{"compound": "Ba2SrPbPt2O6", "space_group": "Cm, no. 8", "system": "under biaxial strain of +1.6% in the (010) plane", "method": "DFT (r2SCAN)", "volume [A^3/atom]": 17.1}
{"compound": "Ti4MoAl3", "space_group": "P4/mmm", "method": "DFT (PBEsol)", "volume [A^3/atom]": 15.7}
{"compound": "YSH", "space_group": "P6_3/mmc, no. 194", "method": "DFT (PBEsol)", "volume [A^3/atom]": 14.6}
{"compound": "MgScCu3Ag", "space_group": "R3m, no. 160", "method": "hybrid DFT (HSE06)", "volume [A^3/atom]": 16.0}
{"compound": "AlNi3Pt4", "space_group": "I4/mmm", "method": "DFT (r2SCAN)", "volume [A^3/atom]": 13.3}
{"compound": "Mg6GeO8", "space_group": "Fm-3m", "method": "DFT (LDA)", "volume [A^3/atom]": 9.8}
{"compound": "BaAu2GaGe", "space_group": "I-4m2", "system": "-1.5% biaxial strain in the (110) plane", "method": "mBEEF", "volume [A^3/atom]": 22.5}
{"compound": "Sr6ZrO8", "space_group": "Fm-3m, no. 225", "system": "+4.5% uniaxial deformation along [111]", "method": "rigid-ion Morse (force field)", "volume [A^3/atom]": 18.1}
{"compound": "Sn3Ge3Se2Te4", "space_group": "Cm, no. 8", "method": "r2SCAN+rVV10", "volume [A^3/atom]": 28.2}
{"compound": "Ba3GaO5", "space_group": "I4/mcm, no. 140", "method": "hybrid DFT (HSE06)", "volume [A^3/atom]": 17.1}
{"compound": "BaLi2HfSe3S", "space_group": "Cm", "method": "DFT (PBEsol)", "volume [A^3/atom]": 25.4}
{"compound": "Sr2AlTaO6", "space_group": "I4/m", "method": "DFT (r2SCAN)", "volume [A^3/atom]": 11.8}
{"compound": "Tl3TeI", "space_group": "C2/m, no. 12", "method": "r2SCAN+rVV10", "volume [A^3/atom]": 37.4}
{"compound": "MgCd3O4", "space_group": "Cmmm, no. 65", "method": "hybrid DFT (HSE06)", "volume [A^3/atom]": 12.2}
{"compound": "L12 Ni3Al", "system": "+2% uniaxial deformation along [001]", "method": "optB86b-vdW", "volume [A^3/atom]": 11.2}
{"compound": "A15 Nb3Ge", "method": "DFT (LDA)", "volume [A^3/atom]": 16.2, "expt.": "volume 17.25 Å³/atom (diffraction)"}
{"compound": "Zr3In2Si", "space_group": "P4/mmm, no. 123", "method": "hybrid DFT (HSE06)", "volume [A^3/atom]": 20.4}
{"compound": "MgInCu4", "space_group": "F-43m", "method": "hybrid DFT (HSE06)", "volume [A^3/atom]": 14.7}
{"compound": "wurtzite HgS", "space_group": "P63mc", "method": "vdW-DF-C09", "volume [A^3/atom]": 25.9, "expt.": "HgS (F-43m): volume 25.05 Å³/atom (diffraction)"}
{"compound": "NbSi", "space_group": "Pnma, no. 62", "method": "hybrid DFT (HSE06)", "volume [A^3/atom]": 15.2}
{"compound": "PbSnSe2", "space_group": "P4/mmm, no. 123", "system": "under biaxial strain of +0.8% in the (001) plane", "method": "DFT (r2SCAN)", "volume [A^3/atom]": 28.8}
{"compound": "RhZnSn", "space_group": "F-43m, no. 216", "method": "SCAN+rVV10", "volume [A^3/atom]": 18.3}
{"compound": "LiHTe", "space_group": "Ama2", "method": "PBE0", "volume [A^3/atom]": 23.4}
{"compound": "CsRbPtC2", "space_group": "P3m1, no. 156", "method": "N12", "volume [A^3/atom]": 27.8}